Al4Hf2Zr in I4/mmm, No. 139 by SG4 => calculated band-gap energy 0.0 eV
SrMg2Zn6 in Immm by hybrid DFT (HSE06) => formation enthalpy -0.1 eV atom⁻¹
C6H5BrN2 in P-1 by rVV10 => calculated direct gap Eg,dir 1.808 eV
InTlTi6N2 in P4/mmm, No. 123 by PET-OMAD-S (machine-learned potential) => formation enthalpy -1.0 eV atom⁻¹
Ti2ZrS3Se3 in Cm, No. 8 by HSE06+D3(BJ) => calculated band-gap energy 0.4 eV
CuPdV2 in P4/mmm, No. 123 by PET-OMat-S (machine-learned potential) => bulk modulus B0 179 GPa
SnSi6C2Ge5 in R3m, No. 160, at 4.5 GPa by DFT (r2SCAN) => electronic density of states near the Fermi level (within about 0.4 eV) 0.062 states/eV per atom
Mg3Nb2O8 in C2/m, -3% uniaxial strain along [100] by mBJ => onset energy of strong light absorption (abs. coeff. 10/μm) 5.333 eV, optical reflectance for 589 nm light 9.732 %, RI at 589 nm 1.907, extinction coefficient κ (λ = 589 nm) 0.000, RI at 193 nm 2.158, extinction coefficient κ (λ = 193 nm) 0.997
beta-TaLi3O4 in C2/c, No. 15 by DFT (PBEsol) => volume 9 A^3/atom [lab value: volume = 9.43 Å³/atom (293 K, diffraction)]
Ni4ZrSb in F-43m, No. 216, +1.2% biaxial strain in the (001) plane by PET-OMat-S (machine-learned potential) => strain energy per atom 1.351 meV/atom, average in-plane stress (tensile positive) 1.339 GPa
SnFeRuZr in P-43m, No. 215 by SevenNet-l3i5 (machine-learned potential) => Voigt–Reuss–Hill shear modulus 32.05 GPa, modulus of elasticity (Hill average) 90.72 GPa, largest normal-mode wavenumber at the simulation cell's Brillouin-zone center 201.6 1/cm, ΔE vs. F-43m order 81.05 meV/atom, Hill-averaged Poisson ratio 0.415, polycrystalline longitudinal elastic wave velocity vl 4.892 km/s
TiNb2Si2C5 in P3m1 by WC => calculated band-gap energy 0.0 eV
1T-SiTe2 in P-3m1 by BEEF-vdW => formation enthalpy 0.1 eV atom⁻¹
AlGa5N6 in Pmm2, No. 25 by DFT (PBEsol) => S-wave velocity of the polycrystalline material 4.371 km/s, ΘD (elastic) 646.3 K
VNbF6 in Fm-3m, No. 225 by DFT (PBEsol) (remark: not the ground state) => electronic density of states near the Fermi level (within about 0.2 eV) 0.787 states/eV per atom, spin polarization ratio near the Fermi energy -76.28 %, highest spin moment of any atom 1.897 Bohr magnetons
TaNb6WC4 in P3m1 by CHGNet 0.3.0 (machine-learned potential) => volume 14 A^3/atom